DFT results

## B20 cobalt monosilicide
DFT-LDA results
remark: doubtful: it includes the strain energy of another functional's geometry
formation energy: -0.65 eV per atom
lab value: formation enthalpy = -24 kcal/mol (FeSi type)

## In$_{4}$Te$_{2}$SeS, nanosheet
LAK results
remark: doubtful: it includes the strain energy of another functional's geometry
formation energy: -0.60 eV per atom

## W$_{2}$Se$_{3}$S (Cm, No. 8)
PET-OMat-S+D3(BJ) (machine-learned potential) results
formation energy: -0.65 eV per atom

## CdHgS2 (R3m)
PET-OMat-S (machine-learned potential) results
formation energy: -0.38 eV per atom

## tetragonal Fe2B (I4/mcm)
DFT (PBEsol) results
formation energy: -0.36 eV per atom
lab value: formation enthalpy = -66.9 kJ/mol (at 298 K)

## t-zirconium oxide
SevenNet-0+D3(BJ) (machine-learned potential) results
formation energy: -3.41 eV per atom
lab value: ZrO2 (phase not stated): formation enthalpy = -1080 kJ/mol (298 K)

## Li2HgI4 (P-42m)
PET-OMat-S (machine-learned potential) results
formation energy: -0.95 eV per atom

## Li2Au3Sn (C2/m)
DFT (PBE) results
formation energy: -0.42 eV per atom

## MgTe (F-43m)
PET-OMAD-S+D3(BJ) (machine-learned potential) results
formation energy: -0.76 eV per atom
lab value: MgTe (wurtzite, P63mc): formation enthalpy = -209.2 kJ/mol (298 K)

## CoAuAl$_{3}$ (P3m1, No. 156)
DFT (PBE) results
remark: doubtful: it includes the strain energy of another functional's geometry
formation energy: -0.45 eV per atom

## Ga$_{5}$P$_{2}$As$_{2}$Sb (Cm, No. 8)
DFT-LDA results
remark: doubtful: it includes the strain energy of another functional's geometry
formation energy: -0.31 eV per atom

## GeBiSbSe$_{4}$ (R3m, No. 160)
PET-MAD-S 1.6 (machine-learned potential) results
remark: doubtful: it includes the strain energy of another functional's geometry
formation energy: -0.26 eV per atom